Calculated properties

- FrTlCl3 (Fm-3m), Sn substituting for Tl (site 1 of 2), 1 in 8: r2SCAN meta-GGA length of lattice vector a 11.21 angstrom, ⟨dNN⟩ (dopant site, 6-fold coordination) 2.495 angstrom, atomic volume change ΔΩ/Ω0 -0.177 %
- tetragonal Al₇AuLa₂ (#99): r2SCAN meta-GGA length of lattice vector a 4.367 angstrom, cell parameter along the c axis 11.02 angstrom
- rhombohedral NiB₄ (#166), N atom occupying a B lattice site (7-fold site), on 1 of 52 sublattice sites: r2SCAN meta-GGA length of lattice vector a 2.889 angstrom, cell parameter along the c axis 15.17 angstrom, atomic volume change ΔΩ/Ω0 0.524 %
- NP-SnPdLa: r2SCAN meta-GGA length of lattice vector a 7.698 angstrom, length of lattice vector b 4.778 angstrom, cell parameter along the c axis 8.016 angstrom, ρ_calc 8.202 g cm⁻³, ⟨dNN⟩ 2.897 angstrom, minimum distance between any two atoms 2.758 angstrom [measured: a = 7.638, b = 4.735, c = 7.994 Å (single crystal, single-crystal X-ray diffraction, on the paper's own axes)]
- A15 AuV₃ (#223), Ge atom occupying an Au lattice site, on 1 of 8 sublattice sites: r2SCAN meta-GGA length of lattice vector a 4.827 angstrom, ⟨dNN⟩ (dopant site, 12-fold coordination) 2.623 angstrom, atomic volume change ΔΩ/Ω0 -0.835 %
- tetragonal AuTaHf₂ (#123), Mo atom occupying a Ta lattice site, on 1 of 8 sublattice sites: r2SCAN meta-GGA length of lattice vector a 3.368 angstrom, cell parameter along the c axis 6.859 angstrom, ⟨dNN⟩ (dopant site, 8-fold coordination) 2.860 angstrom, atomic volume change ΔΩ/Ω0 -0.649 %
- orthorhombic Mg₂C₃ (#58), Re atom occupying a Mg lattice site, on 1 of 16 sublattice sites: r2SCAN meta-GGA length of lattice vector a 5.254 angstrom, length of lattice vector b 6.440 angstrom, cell parameter along the c axis 3.677 angstrom, ⟨dNN⟩ (dopant site, 5-fold coordination) 2.098 angstrom, atomic volume change ΔΩ/Ω0 -0.678 %
- MgMnF4 (C2/c): HSE06 hybrid DFT length of lattice vector a 6.952 angstrom, length of lattice vector b 10.93 angstrom, cell parameter along the c axis 4.968 angstrom, ρ_calc 3.703 g cm⁻³, ⟨dNN⟩ 2.000 angstrom, lattice angle β of the conventional cell 132.5 degrees
- tetragonal Nb₂TiGe₂ (#127): r2SCAN meta-GGA length of lattice vector a 6.781 angstrom, cell parameter along the c axis 3.567 angstrom, ρ_calc 7.673 g cm⁻³, ⟨dNN⟩ 2.590 angstrom, minimum distance between any two atoms 2.548 angstrom
- tetragonal Al₂GaN₃ (#129), O atom occupying a N lattice site (next to 5 Al and 1 Ga), on 1 of 24 sublattice sites: r2SCAN meta-GGA length of lattice vector a 2.894 angstrom, cell parameter along the c axis 12.56 angstrom, ⟨dNN⟩ (dopant site, 6-fold coordination) 2.134 angstrom, atomic volume change ΔΩ/Ω0 1.507 %
- monoclinic WO₃ (#14): r2SCAN meta-GGA length of lattice vector a 7.481 angstrom, length of lattice vector b 7.440 angstrom, cell parameter along the c axis 10.63 angstrom, lattice angle β of the conventional cell 133.8 degrees [measured: a = 7.297, b = 7.528, c = 7.68 Å (monoclinic, powder, P21/n setting, XRD Rietveld refinement, on the paper's own axes)]
- monoclinic Yb₃LaS₆ (#11), Cl atom occupying a S lattice site (site 1 of 6), on 1 of 24 sublattice sites: r2SCAN meta-GGA length of lattice vector a 11.00 angstrom, length of lattice vector b 3.991 angstrom, cell parameter along the c axis 11.32 angstrom, ⟨dNN⟩ (dopant site, 4-fold coordination) 2.846 angstrom, atomic volume change ΔΩ/Ω0 0.418 %
- L12 FeNi₃ (#221), Al atom occupying a Ni lattice site, on 1 of 24 sublattice sites: r2SCAN meta-GGA length of lattice vector a 3.523 angstrom, ⟨dNN⟩ (dopant site, 12-fold coordination) 2.517 angstrom, atomic volume change ΔΩ/Ω0 0.755 %
- monoclinic InCd₂Sc₃O₈ (#8), Ga atom occupying a Cd lattice site (site 2 of 2), doped with 12.5% gallium: r2SCAN meta-GGA length of lattice vector a 18.38 angstrom, length of lattice vector b 3.433 angstrom, cell parameter along the c axis 5.988 angstrom, ⟨dNN⟩ (dopant site, 4-fold coordination) 1.874 angstrom, atomic volume change ΔΩ/Ω0 -0.745 %
- tetragonal Zn₂MgSSe₂ (#119): HSE06 hybrid DFT length of lattice vector a 4.013 angstrom, cell parameter along the c axis 17.17 angstrom
- tetragonal GaPt₂Ti₃ (#123), Ge atom occupying a Ga lattice site, on 1 of 4 sublattice sites: r2SCAN meta-GGA length of lattice vector a 2.807 angstrom, cell parameter along the c axis 11.65 angstrom, ⟨dNN⟩ (dopant site, 12-fold coordination) 2.796 angstrom, atomic volume change ΔΩ/Ω0 -0.097 %
- orthorhombic AlSc₆N₇ (#71), Hf atom occupying a Sc lattice site (site 2 of 3), doped with 16.7% hafnium: r2SCAN meta-GGA length of lattice vector a 3.139 angstrom, length of lattice vector b 4.460 angstrom, cell parameter along the c axis 21.99 angstrom, ⟨dNN⟩ (dopant site, 6-fold coordination) 2.228 angstrom, atomic volume change ΔΩ/Ω0 0.216 %
- MoNi3 (P63/mmc), Co substituting for Mo, 1 in 6: r2SCAN meta-GGA length of lattice vector a 5.011 angstrom, cell parameter along the c axis 4.201 angstrom, ⟨dNN⟩ (dopant site, 12-fold coordination) 2.525 angstrom, atomic volume change ΔΩ/Ω0 -1.390 %
- monoclinic In₂Ba₆O (#14): r2SCAN meta-GGA length of lattice vector a 8.043 angstrom, length of lattice vector b 8.034 angstrom, cell parameter along the c axis 13.86 angstrom
- MnYSiN, thin (100)-oriented layer, slab thickness of about 7 Å, surface indexed in the ordered cell: DFT (PBEsol) length of lattice vector a 3.605 angstrom, length of lattice vector b 8.397 angstrom, ⟨dNN⟩ 2.033 angstrom, distance between the outermost atomic planes 5.824 angstrom
- monoclinic SnLa₂CaN (#10), As atom occupying a Sn lattice site, on 1 of 6 sublattice sites: r2SCAN meta-GGA length of lattice vector a 4.920 angstrom, length of lattice vector b 5.057 angstrom, cell parameter along the c axis 5.100 angstrom, ⟨dNN⟩ (dopant site, 12-fold coordination) 3.534 angstrom, atomic volume change ΔΩ/Ω0 -1.192 %
- hexagonal Ga₃Pd₂RhMg₃ (#189), Cd atom occupying a Mg lattice site, on 1 of 9 sublattice sites: r2SCAN meta-GGA length of lattice vector a 7.294 angstrom, cell parameter along the c axis 3.140 angstrom, ⟨dNN⟩ (dopant site, 13-fold coordination) 2.930 angstrom, atomic volume change ΔΩ/Ω0 0.578 %
- hexagonal Co₁₁Ir₃ (#187), Au atom occupying an Ir lattice site (site 1 of 2), doped with 8.33% gold: DFT (PBEsol) length of lattice vector a 2.572 angstrom, cell parameter along the c axis 28.12 angstrom, ⟨dNN⟩ (dopant site, 12-fold coordination) 2.605 angstrom, atomic volume change ΔΩ/Ω0 0.608 %
- Ta2Ge (I4/mcm), Sn substituting for Ge, 25% Sn: r2SCAN meta-GGA length of lattice vector a 6.255 angstrom, cell parameter along the c axis 5.341 angstrom, ⟨dNN⟩ (dopant site, 10-fold coordination) 2.766 angstrom, atomic volume change ΔΩ/Ω0 4.072 %
- hexagonal CoPdGe (#189): r2SCAN meta-GGA (remark: not the ground state; doubtful: the cell's symmetry or starting geometry may have kept it from a lower structure) length of lattice vector a 6.894 angstrom, cell parameter along the c axis 3.013 angstrom
- Ge6SSe4Te (P1), I substituting for Te, 1 in 4: DFT (PBEsol) length of lattice vector a 3.942 angstrom, length of lattice vector b 6.814 angstrom, cell parameter along the c axis 10.80 angstrom, ⟨dNN⟩ (dopant site, 6-fold coordination) 3.057 angstrom, atomic volume change ΔΩ/Ω0 0.907 %
- monoclinic Si₆CGe₅ (#5): r2SCAN meta-GGA length of lattice vector a 11.89 angstrom, length of lattice vector b 5.333 angstrom, cell parameter along the c axis 7.562 angstrom, ρ_calc 3.965 g cm⁻³, ⟨dNN⟩ 2.194 angstrom, lattice angle β of the conventional cell 108.2 degrees
- InGa2Sb3 (C2221): DFT (PBEsol) length of lattice vector a 7.847 angstrom, length of lattice vector b 9.364 angstrom, cell parameter along the c axis 7.882 angstrom, ρ_calc 7.106 g cm⁻³, ⟨dNN⟩ 2.837 angstrom, minimum distance between any two atoms 2.781 angstrom
- rhombohedral MoWS₃Te (#160): r2SCAN+rVV10 length of lattice vector a 3.255 angstrom, cell parameter along the c axis 38.62 angstrom
- theta-TaN (P-6m2), Cr substituting for Ta, 1 in 18: r2SCAN meta-GGA length of lattice vector a 2.927 angstrom, cell parameter along the c axis 2.868 angstrom, ⟨dNN⟩ (dopant site, 6-fold coordination) 2.197 angstrom, atomic volume change ΔΩ/Ω0 -1.212 %
- tetragonal VBa₂S₄ (#139), In atom occupying a vanadium lattice site, on 1 of 5 sublattice sites: r2SCAN meta-GGA length of lattice vector a 4.736 angstrom, cell parameter along the c axis 15.86 angstrom, ⟨dNN⟩ (dopant site, 6-fold coordination) 2.565 angstrom, atomic volume change ΔΩ/Ω0 3.058 %
- tetragonal AlGaTi (#141), Mn atom occupying a Ti lattice site, on 1 of 8 sublattice sites: r2SCAN meta-GGA length of lattice vector a 3.936 angstrom, cell parameter along the c axis 24.00 angstrom, ⟨dNN⟩ (dopant site, 12-fold coordination) 2.794 angstrom, atomic volume change ΔΩ/Ω0 -0.552 %